Calculated properties

At the r²SCAN level, Hf2AlC MAX phase (P6_3/mmc) shows a net magnetic moment of 0.00 μB per atom.
According to HSEsol, Mg3ZnSe4 (Pm) has a calculated least direct gap of 3.13 eV, a density of 3.77 g/cm³ and an energy above competing phases of 30 meV/atom.
According to r²SCAN, lutetium oxide chloride (Pmmn) has a calculated least direct gap of 5.65 eV.
According to r²SCAN, Rh3IrBiSb3 (Pm) has a volume of 19.2 Å³ per atom.
At the r²SCAN level, Ag2HgS2 (P2_1/c) shows a volume of 23.9 Å³ per atom. Measurements on it find a volume of 20.34 Å³/atom (diffraction).
At the GGA-PBE level, LiScSi (P-62m) shows a formation energy of -0.57 eV per atom.
At the r2SCAN+U level, Mn2CrTaO6 (R3) shows a formation energy of -2.55 eV per atom.
According to r2SCAN+rVV10 with independent particles and HSE06's gap, where absorption reaches 1 per μm, LiAg2SbS3 (Cc) (gap: HSE06, wavelength: 589, thickness: 500) (remark: by direct transitions alone, 0.46 eV above the indirect gap) has a photon energy at which absorption reaches 1 per μm of 2.74 eV.
At the r2SCAN+rVV10 level, K7Si3C32F21 (P1) shows a density of 2.27 g/cm³, an energy above competing phases of 102 meV/atom and a cohesive energy of 6.10 eV/atom.
According to r2SCAN+rVV10, zirconium monoarsenide (P6_3/mmc) has a volume of 20.8 Å³ per atom.
At the GGA-PBE level, CsAlCr2Se4 (F222) shows a volume of 32.2 Å³ per atom.
At the HSE06 level, Ba3InB9O18 (P63/m) shows a calculated least direct gap of 7.23 eV.